First-principles data

Ca2GaSn (Amm2) by DFT-r2SCAN -> mass per unit volume 3.935 g/cm³, mean nearest-neighbor separation 2.992 Å, a 4.346 Å, unit cell dimension b 4.591 Å, lattice parameter c 11.36 Å, average distance from the Ca site to its 7 nearest neighbors 3.274 Å
Nb2CrMn (Fm-3m, no. 225), fixed Nb2CrRu cell by DFT-PBEsol (remark: doubtful) -> ⟨v_F⟩ 3.835 10⁵ m/s
Ga4Pb (I4/m) by PET-OMat-S (machine-learned potential) -> atomic volume 22.0 Å³ per atom
Te2SeSO8 (Cm, no. 8), biaxially strained by +1% in the (010) plane by DFT-r2SCAN -> a 13.19 Å, unit cell dimension b 6.659 Å, lattice parameter c 4.513 Å, mass per unit volume 4.364 g/cm³, mean nearest-neighbor separation 1.716 Å, shortest bond length from Se to its first coordination sphere 1.696 Å
Rb2LaBiS4 (P2/m, no. 10) by r2SCAN+SOC -> formation energy per atom -1.52 eV per atom
Y2CuPd (Fm-3m) by DFT-r2SCAN -> mass per unit volume 6.830 g/cm³, mean nearest-neighbor separation 3.017 Å, a 6.967 Å, average distance from the Cu site to its 8 nearest neighbors 3.017 Å
NiCu2In4 (R-3m, no. 166), fixed NiAu2In4 cell by DFT-PBEsol -> calculated bandgap 0.00 eV
Ti3Fe3Ir3InGa2 (Imm2, no. 44) by DFT-r2SCAN -> ω_max(Γ) of the simulation cell 310.1 cm⁻¹, TiFeIrGa–TiFeIrIn mixing energy (F-43m endmembers as reference) 10.30 meV/atom
Pb3Zr2SnO9 (P3m1, no. 156) by DFT-HSE06 -> mass per unit volume 8.232 g/cm³, mean nearest-neighbor separation 2.109 Å, a 5.846 Å, lattice parameter c 7.269 Å, average distance from the Sn site to its 6 nearest neighbors 2.068 Å
NiPt3Si8 (Pm-3m, no. 221) by MACE-MPA-0 (machine-learned potential) -> bulk modulus 146 GPa
α-Bi2SeO5 (Aem2, no. 39), biaxially strained by -1.6% in the (100) plane by rVV10 (remark: without LO-TO splitting) -> ω_max(Γ) 746 cm⁻¹
InGa2N3 (I-4m2, no. 119) by PET-OMat-S (machine-learned potential) -> wavenumber of the lowest-lying optical phonon at the Brillouin zone centre (negative if imaginary) 123.2 cm⁻¹, direction-averaged lattice contribution to the thermal conductivity at 300 K 76.11 W/m·K, κ_lat ⊥ c at 300 K 87.03 W/m·K, average lattice thermal conductivity of the isotopically pure crystal at 300 K 85.34 W/m·K
Zn4Se3Te (P3m1, no. 156) by DFT-PBEsol (remark: without LO-TO splitting) -> ω_max(Γ) 234 cm⁻¹
tellurium (R-3, no. 148), P = 1.5 GPa by DFT (LDA) -> wavenumber of the lowest-lying optical phonon at the Brillouin zone centre (negative if imaginary) 66.43 cm⁻¹
AgAlSeS (I212121) by DFT-PBEsol -> formation energy per atom -0.66 eV per atom
CsInCl3 (R-3, no. 148) by DFT-r2SCAN -> ε(0) 12.9
IrRhZnAl (F-43m, no. 216) by optB88-vdW -> formation energy per atom -0.69 eV per atom
Mo4Ir3Rh (I4/mmm, no. 139) by DFT-PBEsol -> formation energy per atom -0.29 eV per atom
La2Rh (Fm-3m, no. 225) by optB88-vdW -> calculated bandgap 0.00 eV
SrCd2P2 (P-3m1, no. 164) by DSH -> calculated bandgap 1.37 eV [experiment: band gap 1.29 eV (a direct gap, at 298 K, by photoluminescence, on a powder)]
PdAl5 (I4/mcm, no. 140) by DFT-HSE06 -> atomic volume 16.8 Å³ per atom
MgCd3Te4 (Pmm2, no. 25) by DFT-HSE06 -> calculated bandgap 1.92 eV
Rb5AgO2Te (P4/mmm, no. 123) by DFT-r2SCAN -> mean electronic dielectric constant ε_∞ 3.221, mean long-wavelength refractive index 1.795
V5Pb (Cmmm, no. 65) by PET-OMat-S (machine-learned potential) (remark: without LO-TO splitting) -> ω_max(Γ) 305 cm⁻¹
Zr2Hf2CoIrSi4 (C222) by DFT-PBEsol -> D(E) averaged from about 0.2 eV below to about 0.2 eV above E_F 0.656 states/eV per atom, spin polarization near E_F -4.73 %, G_H 46.73 GPa, Hill-averaged Young's modulus 127.8 GPa, maximum local spin moment 0.817 μ_B, Voigt-Reuss-Hill Poisson ratio ν_VRH 0.368
GdFe2 (F-43m, no. 216) by DFT-r2SCAN -> magnetic moment 1.29 Bohr magnetons per atom [experiment: GdFe2 (Fd-3m): net moment 1.31 μB/atom (at 5 K, by SQUID magnetometry, on a polycrystal)]
Ti4CoAg (P4/mmm, no. 123) by DFT-HSE06 -> D(E) averaged from about 0.2 eV below to about 0.2 eV above E_F 0.467 states/eV per atom, spin polarization near E_F 13.68 %, maximum local spin moment 1.581 μ_B
MgZnY4Sc2N2 (I4/mmm, no. 139) by HSE12s -> v_t (polycrystal) 3.757 km/s, elastic-constant Debye temperature T_D 449.1 K
HfV2C2 (R-3m, no. 166) by PET-OMAD-S (machine-learned potential) -> bulk modulus 215 GPa
pyrite-type tin dioxide, ε_[111] = -0.5%, uniaxial by DFT-PBEsol -> wavenumber of the lowest-lying optical phonon at the Brillouin zone centre (negative if imaginary) 93.02 cm⁻¹
Bi4Te4SeS (P2/m, no. 10) by SCAN+rVV10 -> formation energy per atom -0.23 eV per atom
RhAlI6 (C2, no. 5) by HSE06+D3 (remark: without LO-TO splitting) -> ω_max(Γ) 265 cm⁻¹